Calculated properties

formula	space group	method	result	experimental value
Zn6ZrHf2	P6/mmm, no. 191	r²SCAN	Bader volume averaged over Hf sites 15.7 Å3; Bader volume averaged over Zr sites 15.5 Å3; Bader volume averaged over Zn sites 17.2 Å3	-
Fe5V3B2	P4/mbm, no. 127	r²SCAN	net magnetic moment μ 0.11 μB/atom	-
Zn6Ni3Sr	R3m, no. 160	r²SCAN	interband part of Im ε(ω) at a photon energy of 0.5 eV 108; interband part of Im ε(ω) at a photon energy of 0.75 eV 65; interband part of Im ε(ω) at a photon energy of 1 eV 43; interband part of Im ε(ω) at a photon energy of 1.25 eV 33; interband part of Im ε(ω) at a photon energy of 1.5 eV 30; interband part of Im ε(ω) at a photon energy of 2 eV 17	-
Al3Ga4Mo2	C2/m, no. 12	r²SCAN	absorption cross section per unit volume of a small sphere in water from 400 to 700 nm 6.9 μm²/μm³; absorption cross section per unit volume of a small sphere in water from 700 to 1350 nm 3.7 μm²/μm³	-
NbLa2N3	C2/c, no. 15	HSE	theoretical band-gap energy 0.00 eV	-
ZrMgK2Se4	P2/m, no. 10	r2SCAN+rVV10	magnitude of e²qQ/h at the Zr site 20.7 MHz; highest nuclear quadrupole resonance frequency of zirconium 6.20 MHz	-
Sn4Mg3CaSr2	P-4m2, no. 115	r²SCAN	real relative permittivity (n² − k²) at 633 nm 12; dielectric loss factor ε″ at 633 nm wavelength 20	-
Fe2Sb3As	Pm	r²SCAN	second-order elastic constant C11 167 GPa; second-order elastic constant C12 70.6 GPa; second-order elastic constant C13 62.1 GPa; second-order elastic constant C22 87.5 GPa; second-order elastic constant C23 28.1 GPa; second-order elastic constant C33 204 GPa	-
bismuth pentafluoride	C2/c, no. 15	r2SCAN+rVV10	B/G 1.58; vl 2.66 km s⁻¹; shear wave velocity 1.56 km s⁻¹; mean acoustic wave velocity 1.73 km s⁻¹; T_Debye 212 K; κph,min 0.55 W/m-K	-
PuSc2K2S6	C2/m, no. 12	r2SCAN+rVV10	effective density of states in the valence band at 300 K 3.5e+19 cm⁻³; VB1–VB2 splitting in the spin channel of the VBM 0.42 eV; absolute energy difference between the majority- and minority-spin VBMs 0.60 eV	-
GaIr	C2/m, no. 12	r²SCAN	heat of formation -0.38 eV/atom	GaIr (Pm-3m): formation enthalpy -0.449 eV per atom (give or take 0.019, by direct synthesis calorimetry)
Ru5TaHf2Si2	P4/mbm, no. 127	r²SCAN	interband part of Im ε(ω) at a photon energy of 0.5 eV 16; interband part of Im ε(ω) at a photon energy of 0.75 eV 9.0; interband part of Im ε(ω) at a photon energy of 1 eV 8.1; interband part of Im ε(ω) at a photon energy of 1.25 eV 11; interband part of Im ε(ω) at a photon energy of 1.5 eV 13; interband part of Im ε(ω) at a photon energy of 2 eV 24	-